Computed values

Task: estimate the GGA-PBEsol result for FeCo2Pt (P2/m) (+2.25% shear strain between [010] and [100]).
Answer: net magnetic moment μ 1.6 μB per atom

Q: What does r2SCAN meta-GGA give for a freestanding sheet of MoO6W (in-plane ε_xx = ε_yy = +1.2%) (remark: doubtful)?
A: The valence band maximum below the vacuum level is 8.1 eV.

Q: What does r2SCAN meta-GGA give for BaCr2O14P4 (P-1)?
A: The net magnetic moment μ is 0.3 μB per atom.

Task: estimate the DFT-LDA result for bismuth oxyselenide (Bi2O2Se) (I4/mmm).
Answer: E_form -1.0 eV/atom
In the lab, it shows a formation enthalpy of -438 kJ/mol (give or take 0.035, at 298 K, from decomposition pressures).

Q: What does GGA-PBEsol give for C4Ge3Si (P-43m) (ε_biax = +1.5% in the (111) plane)?
A: The total (electronic + ionic) dielectric constant is 11.

Task: estimate the GGA-PBEsol result for BIn5N4P2 (P3m1).
Answer: unit cell dimension a 3.544 Å, c-axis lattice parameter 18.05 Å, ρ 5.945 g/cm^3, ⟨d_NN⟩ 2.075 Å, shortest N nearest-neighbour distance 1.543 Å and d_max from N to its first coordination shell 2.184 Å

Task: estimate the GGA-PBE result for Hf4CN3 (C2/m) (-1.5% biaxial strain in the (001) plane).
Answer: N(E) within ~0.2 eV of E_F 0.256 states/eV per atom and direction-averaged in-plane stress σ_ip (positive for tension) -8.726 GPa

Task: estimate the PBEsol+D3 result for AgP2 (P21/c) (remark: doubtful).
Answer: conduction-band effective mass 0.36 m0

Q: What does r2SCAN meta-GGA give for MnV (Pm-3m)?
A: The N(E) within ~0.2 eV of E_F is 0.264 states/eV per atom and the average v_F is 5.958 10⁵ m/s.

Q: What does DFT-LDA give for mazorite (Ba3O8P2)?
A: The mean atomic volume is 14 A^3/atom.
As measured, it has a volume of 14.54 Å³/atom (diffraction).

Task: estimate the MACE-MPA-0 (machine-learned potential) result for CNNbTi (P4/mmm) (remark: without LO-TO splitting).
Answer: highest Γ-point phonon frequency 531 cm-1

Q: What does GGA-PBE give for O8Si3Sn (C2) (ε_biax = -1% in the (001) plane)?
A: The energy relative to the unstrained structure is 0.696 meV per atom and the direction-averaged in-plane stress σ_ip (positive for tension) is -0.375 GPa.

Task: estimate the PET-MAD-S 1.6 (machine-learned potential) result for InGaBSb3 (Imm2).
Answer: Hill shear modulus 30.65 GPa, E_Hill 78.13 GPa, Poisson's ratio (Voigt–Reuss–Hill average) 0.275, empirically predicted hardness H_V 4.628 GPa, speed of sound (longitudinal, polycrystalline) 4.119 km s⁻¹ and aggregate shear-wave velocity V_S 2.296 km s⁻¹

Q: What does GGA-PBEsol give for CSi7 (P3m1)?
A: The mean atomic volume is 17 A^3/atom.

Task: estimate the GGA-PBE result for Co7Ge6Ti4 (Im-3m) (P = 6 GPa).
Answer: unit cell dimension a 7.577 Å, ρ 7.940 g/cm^3, ⟨d_NN⟩ 2.440 Å, shortest Co nearest-neighbour distance 2.363 Å, d_max from Co to its first coordination shell 2.370 Å and volumetric strain -3.150 %

Task: estimate the DFT-LDA result for O6S2Si (P21/c).
Answer: E_form -2.0 eV/atom